{"compound": "zinc-blende FeAs", "space_group": "F-43m", "method": "DFT (r2SCAN)", "theoretical band gap [eV]": 0.00, "experiment": "FeAs (Pnma): band gap 0 eV (metallic, no gap)"}
{"compound": "orthorhombic calcium tetrafluoroberyllate (CaBeF₄)", "space_group": "Fmm2, orthorhombic", "method": "DFT (PBE)", "theoretical band gap [eV]": 7.58}
{"compound": "Cs2PtAt6", "space_group": "Fm-3m", "method": "hybrid DFT (HSE06)", "theoretical band gap [eV]": 0.44}
{"compound": "Lu2HfO5", "space_group": "P-1", "method": "DFT (r2SCAN)", "theoretical band gap [eV]": 4.20}
{"compound": "rhombohedral Cs₂Cd(CO₃)₂", "space_group": "R-3m, rhombohedral", "method": "hybrid DFT (HSE06)", "theoretical band gap [eV]": 4.63}
{"compound": "rhombohedral indium trifluoride (InF₃)", "space_group": "R-3c, rhombohedral", "method": "hybrid DFT (HSE06)", "theoretical band gap [eV]": 6.32, "experiment": "band gap 8.2 eV"}
{"compound": "Ca2MgAs2", "space_group": "Cmc21", "method": "DFT (r2SCAN)", "theoretical band gap [eV]": 1.66}
{"compound": "hexagonal Cs₃Au₃As₂", "space_group": "P6₃mc, hexagonal", "method": "hybrid DFT (HSE06)", "theoretical band gap [eV]": 1.65}
{"compound": "tetragonal Gd₂GeWO₈", "space_group": "I-4, tetragonal", "method": "DFT (r2SCAN)", "theoretical band gap [eV]": 3.47}
{"compound": "orthorhombic KCuFeSe₂", "space_group": "Cccm, orthorhombic", "method": "DFT (r2SCAN)", "theoretical band gap [eV]": 0.77}
{"compound": "CsPaS3", "space_group": "P63/mmc", "method": "hybrid DFT (HSE06)", "theoretical band gap [eV]": 2.07}
{"compound": "tetragonal Cs₂KMnF₆", "space_group": "I4/mmm, tetragonal", "method": "r2SCAN+rVV10", "theoretical band gap [eV]": 1.17}
{"compound": "Ca3PCl3", "space_group": "Pm-3m", "method": "evGW0", "theoretical band gap [eV]": 3.98}
{"compound": "monoclinic Lu₃Ta₂O₉(OH)", "space_group": "P2₁/c, monoclinic", "method": "r2SCANh", "theoretical band gap [eV]": 5.33}
{"compound": "Sr2Mn2ZnAs2O2", "space_group": "I4/mmm", "method": "DFT (r2SCAN)", "theoretical band gap [eV]": 0.91}
{"compound": "covellite cupric sulfide", "method": "DFT (PBEsol)", "theoretical band gap [eV]": 0.00}